DFT results

CdGeO3 [R-3c, no. 167], (11-20) facet, 5.3 Å thick film / rev-vdW-DF2 / ionization potential 6.41 eV
Ca2N3V [C2/c, no. 15], (001) facet, 11.5 Å thick film / GGA-PBEsol / ionization potential 4.52 eV
In3GaN3As [P3m1], (11-20) surface, 7.1 Å film / GGA-PBEsol / ionization potential 4.62 eV
HP3-S2Si, (110) facet, 13.3 Å thick film / GGA-PBEsol / ionization potential 6.37 eV
BaCuP [P63/mmc, no. 194], (11-20) facet, 6.1 Å thick film / LDA / ionization potential 3.43 eV
Br12LiNaNb2 [Pc, no. 7], 2D form, 2-layer slab / PBE+D3(BJ) (remark: doubtful) / ionization potential 6.60 eV
Al2CS [R3m], (11-20) surface, 6.9 Å film / GGA-PBEsol / ionization potential 4.90 eV
SbAsO4 [P21/m], sheet, 1 layer / r2SCAN+D3(BJ) / ionization potential 6.98 eV
AlGaNP [P3m1, no. 156], (11-20) facet, 8.6 Å thick film / HSE / ionization potential 5.40 eV
Cd4HgTe5 [Imm2, no. 44], (100) facet, 7.0 Å thick film / GGA-PBE / ionization potential 5.21 eV
InGaNAs [R3m], (11-20) surface, 3.6 Å film / GGA-PBEsol / ionization potential 5.25 eV
GaIn3Sb4 [Cm, no. 8], (010) facet, 4.6 Å thick film / LDA / ionization potential 5.01 eV
In2AlN3 [Imm2], (010) surface, 10.2 Å film / HSE06@PBE / ionization potential 5.88 eV
hexagonal diamond Si [P63/mmc], (11-20) surface, 3.8 Å film, hydrogen-capped / GGA-PBEsol / ionization potential 5.64 eV
rhombohedral In2O3, (0001) facet, 9.7 Å thick film / HSE06@PBE / ionization potential 7.71 eV; vs experiment: In2O3 (Ia-3): ionisation energy 8.15 eV
MgS5Zn4 [R3m, no. 160], (11-20) facet, 5.8 Å thick film / LDA / ionization potential 6.20 eV
Bi2Sb2SeTe5 [Cm, no. 8], 2D form, 1-layer / HSE (remark: doubtful) / ionization potential 5.57 eV
alpha-Ge, (110) facet, H-terminated 8.0 Å slab / GGA-PBE / ionization potential 4.51 eV
GeSSnTe [R3m, no. 160], (11-20) facet, 6.2 Å thick film / GGA-PBEsol / ionization potential 4.52 eV
Cu2O [Pn-3m, no. 224], (111) facet, 12.2 Å thick film / GGA-PBEsol / ionization potential 4.82 eV; vs experiment: ionisation energy 5.78 eV ((111) face, 90 K, 6 eV laser photoemission)
Ge2STe, 2D form / GGA-PBE / ionization potential 4.47 eV
F2Mg, film with its surfaces parallel to the (100) planes, approximately 9 Å thick, with H on the outermost F sites / GGA-PBE / ionization potential 6.53 eV
MoS2Se2W [Pm, no. 6], 2D form, 1-layer / PBE+rVV10L / ionization potential 5.50 eV
fluorite CdF2, (110) facet, 9.4 Å thick film / LDA / ionization potential 7.58 eV; vs experiment: CdF2 (Fm-3m): ionisation energy 11.7 eV (photoemission threshold, UPS)